Computed values

Task: estimate the PBE result for orthorhombic Sr₈GaHg₇ [Cmmm] (middle dopant pair).
Answer: density of states N(E) averaged over approximately E_F ± 0.4 eV 0.680 states/eV per atom and pair interaction energy E_int (negative values indicate attraction) -0.014 eV

Task: estimate the PET-OMat-S (machine-learned potential) result for a neutral nitrogen vacancy (VN) (next to 4 Al and 2 Sc) in monoclinic ScAlN₂ [C2/m] (32-atom cell, μ_i = μ_i(pure element)).
Answer: E_f 3.60 eV

Task: estimate the PBE result for AlAs.
Answer: atomic volume 23.6 Å³ per atom
As measured, it has a volume of 22.67 Å³/atom (diffraction).

Task: estimate the PBEsol result for the (110) surface of thortveitite-type Cd2As2O7 [C2/m] (5.5 Å film).
Answer: ionization energy 7.50 eV

Q: What does PBEsol give for a neutral Cd-on-Ga antisite (site 1 of 4) in CdGa4As4Se [Cm] (30-atom cell) (remark: doubtful)?
A: The total magnetic moment per cell is 0.000 μB and the maximum site-projected spin moment is 0.000 μB.

Q: What does PBEsol give for the (001) surface of PdNiGeSi [P21/m] (18.0 Å film)?
A: The density of states N(E) averaged over approximately E_F ± 0.2 eV is 0.362 states/eV per atom.

Q: What does PBE give for a neutral niobium-on-titanium antisite defect (NbTi) in hexagonal TiNbN₂ [P-6m2] (36-atom cell, μ_i = μ_i(pure element))?
A: The E_f is 1.04 eV.

Task: estimate the PBE+D3(BJ) result for bromine replacing selenium (BrSe) (site 2 of 4) in trigonal WMoSe₄ [P-3m1] (1 of 24 replaced).
Answer: ΔE_sub 1.28 eV

Q: What does PET-OMat-S (machine-learned potential) give for TiWO5 [Pmn21]?
A: The B_0 is 158 GPa.

Task: estimate the PET-MAD-S 1.6 (machine-learned potential) result for a neutral Li interstitial in Pb2STe [R-3m] (28-atom cell, from the pure elements).
Answer: E_f -0.72 eV

Task: estimate the rev-vdW-DF2 result for Rh substituting for Pt in Sn2PtS5Se [P3m1] (1 in 4) (remark: doubtful: the moment doesn't fit the electron count, so bands are partly filled on this k-mesh).
Answer: total magnetic moment per cell 0.503 μB and maximum site-projected spin moment 0.043 μB

Q: What does EAM (force field) give for the Al (111) surface (slab thickness = 6.9 Å)?
A: The surface energy per unit area is 0.87 J m-2.
In the lab, Al (Fm-3m) shows a mean surface energy of 1.14 J/m² (at 23-32% of melting temperature, possibly oxidized surface, void annealing).

Q: What does PBE give for a two-dimensional structure of rhombohedral CrSiTe₃ [R-3] (1-layer)?
A: The electron affinity is 4.43 eV.

Q: What does PBE give for the (11-20) surface of InGa2AlAs4 [R3m] (8.3 Å film)?
A: The ionization energy is 5.05 eV.

Task: estimate the PBEsol result for the (11-20) surface of ZnCdSe2 [R3m] (6.2 Å film).
Answer: surface energy per unit area 0.37 J m-2

Q: What does PBE+D3(BJ) give for bromine replacing tellurium (BrTe) in trigonal ZrTe₂ [P-3m1] (doped with 12.5% bromine and biaxially strained by -0.75% in the (0001) plane) (remark: doubtful: the k-mesh, or the interpolation on it, may be too coarse)?
A: The density of states N(E) averaged over approximately E_F ± 0.4 eV is 0.397 states/eV per atom.

Task: estimate the SevenNet-l3i5 (machine-learned potential) result for a neutral Se vacancy in a sheet of Sb2Se2Te (35-atom cell, from the pure elements).
Answer: E_f 0.66 eV

Task: estimate the PBEsol result for chalcopyrite ZnSnP₂.
Answer: computed direct gap E_g,dir 0.805 eV
In experiments on ZnSnP2 (I-42d), the band gap is 1.45 eV (chalcopyrite, 300 K, direct, undoped).

Q: What does HSE06@PBE give for alpha-LiAlO₂?
A: The computed energy gap is 7.95 eV.

Task: estimate the HSE06@PBE result for orthorhombic In₂GaN₃ [Cmc2₁].
Answer: computed energy gap 1.09 eV

Task: estimate the MACE-MPA-0 (machine-learned potential) result for tetragonal CsRbK₂Nb₄O₁₂ [I4/mmm].
Answer: B_0 159 GPa

Q: What does PET-MAD-S 1.6 (machine-learned potential) give for monoclinic TiSn₂Se₆ [C2/m] (remark: doubtful: it includes the strain energy of another functional's geometry)?
A: The formation energy is -0.66 eV atom⁻¹.

Task: estimate the vdW-DF-cx result for cubic In₄N₃P [P-43m].
Answer: computed HOMO-LUMO gap 0.000 eV

Q: What does MACE-MPA-0 (machine-learned potential) give for a neutral indium vacancy (VIn) in hexagonal In₂AlGaO₆ [P-6m2] (30-atom cell, μ_i = μ_i(pure element))?
A: The E_f is 7.70 eV.